NiAgCu3 (space group Imm2), +3% biaxial strain in the (001) plane
functional: r2SCAN+rVV10
calculated bandgap: 0.00 eV

WTi4 (space group C2/m)
functional: PBEsol
volume: 16.2 Å^3/atom

SnCoGe (space group F-43m)
functional: AM05
B0: 122 GPa

NbPb2CGe2 (space group I-4m2)
functional: GAM
volume: 25.0 Å^3/atom

NbIr3 (space group Pm-3m), +3% [111] uniaxial strain
functional: optB88-vdW
volume: 15.4 Å^3/atom
expt.: unstrained NbIr3 (Pm-3m): volume 14.75 Å³/atom (diffraction)

Sr2RuTlO6 (space group Fm-3m)
functional: LDA (VWN)
remark: not the ground state
largest local spin magnetic moment μ_spin: 1.675 μB

ZrNbPd2Ga2 (space group Pm)
functional: SG4
calculated bandgap: 0.00 eV

HgTl2PbCl4 (space group C2/m), -3% biaxial strain parallel to (100), zero out-of-plane strain
functional: GW (G0W0 from HSE06)
calculated direct band gap: 3.772 eV

SrPdH4 (space group Immm)
functional: r2SCAN+D3(BJ)
one-third of the trace of the high-frequency dielectric tensor: 5.038
n∞ (orientational average): 2.245

MgCdZn2Te4 (space group R3m)
functional: PBEsol
direction-averaged hole mass mh (harmonic mean): 0.232 m_0
modulus of rigidity (Hill average): 16.96 GPa
E_VRH: 45.00 GPa
C11: 68.92 GPa
C12: 30.70 GPa

PtAlO2 (space group R-3m)
functional: BEEF-vdW
formation energy from the elements: -2.02 eV per atom

K3YNb2O8 (space group P-3m1)
functional: PBEsol
direction-averaged hole mass mh (harmonic mean): 3.115 m_0
modulus of rigidity (Hill average): 21.78 GPa
E_VRH: 55.78 GPa
C11: 90.81 GPa
C12: 27.87 GPa

MgHf2O5 (space group Cmcm)
functional: r2SCAN
remark: doubtful
direction-averaged hole mass mh (harmonic mean): 1.060 m_0

BiOF (space group P3m1)
functional: r2SCAN+D3(BJ)
density ρ: 8.145 g/cc
mean nearest-neighbor separation: 2.341 Å
lattice parameter a: 3.680 Å
mean distance between the oxygen site and the 3 closest atoms: 2.275 Å
expt.: BiOF (zavaritskite, P4/nmm): density 9.21 g/cm³ (from X-ray cell)

Mg3RhGa2 (space group Immm)
functional: r2SCAN
remark: without LO-TO splitting
highest optical phonon frequency at Γ: 296 cm⁻¹

TaCr2N (space group Cmmm)
functional: PBEsol
formation energy from the elements: -0.50 eV per atom

MoSe3 (space group P6322)
functional: r2SCAN
volume: 23.3 Å^3/atom

Ba3SeO6 (space group R-3)
functional: r2SCAN+rVV10
electron band mass: 0.60 m_0

Ni3Ag (space group Pm-3m)
functional: r2SCAN+SOC
magnetic moment: 0.43 μB/atom

beta-MoSi2
functional: HSE06
calculated bandgap: 0.55 eV

MgBe3Se4 (space group P-43m)
functional: r2SCAN
direction-averaged hole mass mh (harmonic mean): 0.457 m_0
modulus of rigidity (Hill average): 37.81 GPa
E_VRH: 96.35 GPa
highest Gamma-point phonon wavenumber of the calculated cell: 540.5 cm⁻¹
excess enthalpy over a mechanical mixture of F-43m MgSe and F-43m BeSe: 73.26 meV/atom
Poisson's ratio (Hill): 0.274

MgTe (space group P-3m1)
functional: PBEsol+D3(BJ)
calculated bandgap: 1.87 eV
expt.: MgTe (phase not stated): band gap 3.49 eV

Mn3Si (space group Pm-3m)
functional: HSE06
remark: doubtful
minimum optical phonon frequency ω_min at the Γ point (imaginary modes negative): 171.0 cm⁻¹

AgRhGeS4 (space group Imma)
functional: r2SCAN
remark: without LO-TO splitting
highest optical phonon frequency at Γ: 410 cm⁻¹